DFT results

Q: What does GLLB-SC give for BaPb2Zr3O9 in Amm2 (+3% uniaxial strain along [100], other dimensions held)?
A: The theoretical minimum direct band gap is 5.712 eV.

Q: What does DFT (PBEsol) give for Fe2CoMn in P4/mmm (on the lattice of Fe2CoPd)?
A: The N(E) within ~0.2 eV of EF is 1.156 states/eV per atom, the avg. Fermi velocity vF is 2.505 10⁵ m/s, the spin polarization P close to the Fermi level is 20.27 % and the maximum spin magnetic moment on a single atom is 2.703 Bohr magnetons.

Task: estimate the LAK result for Ag2AuIr in Pmm2, #25 (remark: doubtful).
Answer: avg. Fermi velocity vF 4.287 10⁵ m/s

Task: estimate the LAK result for Y2GeSnO7 in Cm, #8 (-1.5% biaxial strain in the (010) plane) (remark: doubtful: it includes the strain energy of another functional's geometry).
Answer: ΔE vs. the undeformed cell 3.980 meV atom⁻¹

Task: estimate the HSE06@PBE result for a sheet of SnGe3Se4 (-1.6% biaxial strain in its plane) (remark: doubtful).
Answer: electron affinity 3.20 eV

Q: What does DFT (r2SCAN) give for VWBa2O6 in Fm-3m, #225?
A: The magnetic moment per atom is 0.00 Bohr magnetons per atom.

Q: What does r²SCAN+rVV10 give for Bi5Sb3Se12 in Pm, #6?
A: The reciprocal of the direction-averaged inverse hole effective mass is 1.411 mₑ.

Task: estimate the DFT (PBE) result for Y2HfSiO7 in Cm (+0.5% uniaxial strain along [001]).
Answer: me* 0.49 mₑ

Q: What does DFT (PBE) give for AsTe in P63/mmc, #194 (started as wurtzite)?
A: The avg. Fermi velocity vF is 5.498 10⁵ m/s and the total energy with respect to the NaCl-type structure is 171.2 meV atom⁻¹.

Task: estimate the WC result for cubic BaCl2 in Fm-3m (+1% uniaxial strain along [001]).
Answer: reciprocal of the direction-averaged inverse hole effective mass 1.149 mₑ

Task: estimate the PBE+D4 result for CdO in F-43m.
Answer: theoretical electronic band gap 0.00 eV
Experiment gives CdO (Fm-3m) an optical gap of 2.3 eV.

Q: What does PW91 give for W2IrCu in Pmm2?
A: The N(E) within ~0.2 eV of EF is 0.663 states/eV per atom and the avg. Fermi velocity vF is 3.989 10⁵ m/s.

Task: estimate the DFT (PBEsol) result for MgHfO3 in P4mm.
Answer: formation energy from the elements -2.87 eV/atom

Task: estimate the DFT (r2SCAN) result for SnMnSr3O6 in R-3c, #167.
Answer: maximum spin magnetic moment on a single atom 4.510 Bohr magnetons

Q: What does DFT (LDA) give for Bi2RuFeO6 in R3?
A: The N(E) within ~0.2 eV of EF is 0.751 states/eV per atom, the spin polarization P close to the Fermi level is 8.31 % and the maximum spin magnetic moment on a single atom is 3.427 Bohr magnetons.

Task: estimate the EAM (force field) result for Cu3Ag2Pt in Cm, #8.
Answer: lowest zone-centre optic mode frequency (negative when imaginary) 64.26 cm⁻¹

Task: estimate the DFT (PBEsol) result for GaTa2C MAX phase (-0.5% uniaxial strain along [0001]).
Answer: theoretical electronic band gap 0.00 eV

Q: What does DFT (PBEsol) give for InGa2AlSe6 in R3?
A: The ρ is 5.686 g/cm3, the mean nearest-neighbour distance is 2.545 Å, the length of lattice vector a is 6.571 Å, the c is 17.69 Å and the mean distance d_avg of the 4 nearest atoms from the Se site is 2.630 Å.

Q: What does DFT (r2SCAN) give for Al3In2P2As3 in R3m, #160 (at 4 GPa)?
A: The average volume per atom is 22.8 Å^3/atom.

Task: estimate the DFT (LDA) result for ZnNi in R-3m, #166.
Answer: N(E) within ~0.2 eV of EF 0.693 states/eV per atom

Task: estimate the GFN1-xTB (tight binding) result for zinc-blende carborundum (+3% uniaxial strain along [110], other dimensions held).
Answer: reciprocal of the direction-averaged inverse hole effective mass 0.731 mₑ, ΔE vs. the undeformed cell 12.49 meV atom⁻¹ and σ (uniaxial, tension positive) 11.59 GPa
In experiments on unstrained SiC (3C, F-43m), the hole mass is 0.45 m_e.

Q: What does GW (G0W0@PBE) give for sodium bismuth disulfide (NaBiS2) in R-3m, #166?
A: The theoretical electronic band gap is 2.15 eV.
When NaBiS2 (alloy, Fm-3m) is measured, the band gap is 1.4 eV (nanostructure, optical absorption).

Task: estimate the DFT (PBE) result for CrAuTe2 in P-3m1, #164 (-1% biaxial strain in the (11-20) plane).
Answer: N(E) within ~0.2 eV of EF 0.360 states/eV per atom, avg. Fermi velocity vF 5.170 10⁵ m/s, spin polarization P close to the Fermi level 27.09 %, maximum spin magnetic moment on a single atom 3.208 Bohr magnetons, ΔE vs. the undeformed cell 1.202 meV atom⁻¹ and average in-plane stress (tensile positive) -0.768 GPa

Task: estimate the HSE03 result for BiTh2O2I in P4mm, #99.
Answer: theoretical electronic band gap 0.00 eV

Task: estimate the DFT (PBE) result for HfWO4 in Cmmm, #65 (-1.2% biaxial strain in the (001) plane).
Answer: average volume per atom 12.1 Å^3/atom

Task: estimate the DFT (LDA) result for TaNbS5 in P2/m.
Answer: me* 0.40 mₑ

Q: What does DFT (PBEsol) give for red copper oxide (Cu2O) in Pn-3m, #224?
A: The theoretical electronic band gap is 0.49 eV.
When Cu2O (Pn-3m) is measured, the band gap is 2.17 eV (300 K, direct).

Q: What does DFT (r2SCAN) give for NbTaN2 in P-3m1?
A: The theoretical electronic band gap is 0.00 eV.

Q: What does DFT (LDA) give for PrCd3 in R-3m, #166 (+2% biaxial strain in the (0001) plane, other dimensions held) (remark: doubtful)?
A: The N(E) within ~0.4 eV of EF is 2.352 states/eV per atom.

Q: What does DFT (r2SCAN) give for platinum dibismuthide (PtBi2) in P31m, #157?
A: The length of lattice vector a is 6.629 Å, the c is 6.342 Å, the ρ is 12.65 g/cm3 and the mean nearest-neighbour distance is 2.787 Å.
In the lab, it shows a = 6.571, c = 6.171 Å (trigonal layered, noncentrosymmetric P31m, single crystal, single-crystal X-ray diffraction). In the lab, PtBi2 (pyrite, Pa-3) shows a density of 13.526 g/cm³ (298 K).

Q: What does DFT (PBEsol) give for YAlN2 in C2/m?
A: The reciprocal of the direction-averaged inverse hole effective mass is 0.518 mₑ, the Voigt–Reuss–Hill shear modulus is 95.47 GPa, the Young's modulus (Voigt–Reuss–Hill average) is 233.8 GPa, the νH is 0.225 and the polycrystalline longitudinal elastic wave velocity vl is 7.378 km/s.

Q: What does DFT (PBEsol) give for zinc-blende SiGe (-1% uniaxial strain along [111]) (remark: doubtful: the k-points may have missed a band edge, or a crossing of bands)?
A: The me* is 0.27 mₑ.